Simulation summary

Within r²SCAN+rVV10, AcVO$_3$ (Pm$\bar{3}$m) is found to have a bulk modulus of 198 GPa. TiTa$_2$B$_4$ (Immm) was studied in DFT (r2SCAN), where its bulk modulus equals 286 GPa. Within DFT (r2SCAN), Mo$_{16}$Ni$_{31}$Rh (Fmm2) is found to have a bulk modulus of 257 GPa. Experimentally, AlBO3 (R-3c) has a bulk modulus of 207.2 GPa (synchrotron powder XRD in a diamond anvil cell at room temperature). calcite-type AlBO3 (R-3c) was studied in r²SCAN+rVV10, where its bulk modulus equals 231 GPa. Eu$_5$Al$_9$ (R$\bar{3}$m) was studied in DFT (r2SCAN), where its bulk modulus equals 53 GPa. Within DFT (r2SCAN), Sb$_3$AsTe$_6$ (P2$_1$/m) is found to have a bulk modulus of 16 GPa. Pb$_{15}$CuZr$_{16}$O$_{48}$ (P1) was studied in DFT (r2SCAN), where its bulk modulus equals 111 GPa. Within r²SCAN+D4, TaSe (R$\bar{3}$m) is found to have a bulk modulus of 53 GPa. Sc$_7$AsS$_5$ (Cmcm) was studied in r²SCAN+rVV10, where its bulk modulus equals 104 GPa. Within DFT (r2SCAN), Ni$_7$Ge (Fm$\bar{3}$m) is found to have a bulk modulus of 208 GPa. Within DFT (r2SCAN), Zr$_2$TcTl (P4/mmm) is found to have a bulk modulus of 124 GPa. Y$_2$ReAl$_3$ (P6$_3$/mmc) was studied in DFT (r2SCAN), where its bulk modulus equals 107 GPa.